Computed values

We ran r2SCAN+U on CaCrF5 (C2/c, #15) and found that its V/N is 14.1 Å3/atom. As measured, it has a volume of 14.11 Å³/atom (diffraction). We ran r2SCAN+rVV10 on Si4AsTe5 (Immm, #71) and found that its V/N is 23.9 Å3/atom. We ran r2SCAN+rVV10 on Cs4KLiGa2F12 (R-3m, #166) and found that its V/N is 17.1 Å3/atom. We ran r²SCAN on Ti5MoN6 (C2/m, #12) and found that its V/N is 9.6 Å3/atom. When ScNi4Zn (F-43m, #216) is calculated with r²SCAN, the V/N is 12.5 Å3/atom. When In4AsP3 (Amm2, #38) is calculated with r2SCAN+rVV10, the V/N is 26.1 Å3/atom. When Ba4SnS5 (R-3m) is calculated with r2SCAN+rVV10, the V/N is 31.0 Å3/atom. We ran r2SCAN+rVV10 on VOCl (Pmmn, #59) and found that its V/N is 16.2 Å3/atom. When it is measured, the volume is 16.44 Å³/atom (diffraction). When Ta4ZnB (P4/mcc, #124) is calculated with r²SCAN, the V/N is 15.0 Å3/atom. We ran r²SCAN on Ti12SnSb3 (Pmmm, #47) and found that its V/N is 18.0 Å3/atom. We ran r²SCAN on CoGa7Al24N32 (Cm, #8) and found that its V/N is 10.7 Å3/atom. We ran r²SCAN on Zr2O(PO4)2 (Cmce, #64) and found that its V/N is 13.3 Å3/atom. As measured, it has a volume of 13.06 Å³/atom (diffraction). We ran HSE06+D3 on Li2CdSnTe4 (I-42m) and found that its V/N is 30.4 Å3/atom. We ran r²SCAN on Hf15Sn (P-6m2, #187) (no spin) and found that its V/N is 22.2 Å3/atom. When SrBiO2(NO3) (Cm) is calculated with r²SCAN, the V/N is 15.0 Å3/atom. We ran r2SCAN+rVV10 on M'-type GdTaO4 and found that its V/N is 12.5 Å3/atom. In experiments on it, the volume is 12.61 Å³/atom (diffraction). We ran rev-vdW-DF2 on TlBiO2 (C2/c, #15) and found that its V/N is 21.5 Å3/atom. When MgCdO2 (R-3m, #166) is calculated with HSE06, the V/N is 11.2 Å3/atom. We ran r²SCAN on Sc16NiCu32Ga15 (Im-3m, #229) (no spin) and found that its V/N is 14.4 Å3/atom. We ran r2SCAN0 on Ba24Sr11ScO36 (Pmm2) and found that its V/N is 19.4 Å3/atom. When Ni2FeSbO6 (R3, #146) is calculated with r2SCAN+U, the V/N is 10.5 Å3/atom. We ran r²SCAN on LuCuS2 (P3m1, #156) and found that its V/N is 19.4 Å3/atom. Experiment gives LuCuS2 (Pnma) a volume of 20.06 Å³/atom (diffraction). When Cu8Ga7TcO16 (P1, #1) is calculated with r²SCAN, the V/N is 11.7 Å3/atom. When La12MgNi6 (Im-3, #204) is calculated with r2SCAN+rVV10, the V/N is 27.7 Å3/atom. When La3CuGe3 (Imm2, #44) is calculated with r²SCAN, the V/N is 25.0 Å3/atom. When Ti3PtC (Imma, #74) is calculated with r²SCAN, the V/N is 14.2 Å3/atom. We ran r²SCAN on KNaBi2Ti4O12 (Amm2, #38) and found that its V/N is 12.8 Å3/atom. We ran r2SCAN+rVV10 on AgHg2GaSe4 (I-4, #82) and found that its V/N is 26.7 Å3/atom. When MgZr2S4 (Cmmm, #65) is calculated with r²SCAN, the V/N is 19.8 Å3/atom. We ran r²SCAN on Ba2CuWO6 (I4/mmm, #139) and found that its V/N is 13.5 Å3/atom. Experiment gives Ba2CuWO6 (I4/m) a volume of 13.37 Å³/atom (diffraction). When DyS (Fm-3m, #225) is calculated with r²SCAN, the V/N is 20.8 Å3/atom. When inverse spinel Zn2SnO4 (Imma, #74) is calculated with r2SCAN+rVV10, the V/N is 11.5 Å3/atom.